Calculated properties

- tetragonal ZrSiTe (P4/nmm): PBE+D3(BJ) (remark: without LO-TO splitting) highest optical phonon frequency at Γ 338 cm⁻¹
- MoSe2, sheet, on the lattice of MoS2: DFT (PBE) (remark: without LO-TO splitting) highest optical phonon frequency at Γ 353 cm⁻¹
- tetragonal LiAu2SbI6 (P4/m): PBE+D3(BJ) (remark: without LO-TO splitting) highest optical phonon frequency at Γ 295 cm⁻¹
- B2 AgZn: PBE+D3(BJ) (remark: without LO-TO splitting) highest optical phonon frequency at Γ 166 cm⁻¹
- trigonal GaAlAsSb (P3m1): PBE+D3 (remark: without LO-TO splitting) highest optical phonon frequency at Γ 324 cm⁻¹
- rhombohedral ScAlO3 (R3c): r2SCAN meta-GGA (remark: without LO-TO splitting) highest optical phonon frequency at Γ 719 cm⁻¹
- trigonal Pb3Hg3Sb2WO14 (P321): CHGNet 0.3.0 (machine-learned potential) (remark: without LO-TO splitting) highest optical phonon frequency at Γ 678 cm⁻¹
- tetragonal ZrO2 (P42/nmc), under biaxial strain of +2.4% in the (001) plane: PET-OMAD-S (machine-learned potential) (remark: without LO-TO splitting) highest optical phonon frequency at Γ 617 cm⁻¹ [observed: unstrained ZrO2 (tetragonal, P42/nmc): highest zone-centre phonon 648 cm⁻¹ (powder, Raman spectroscopy)]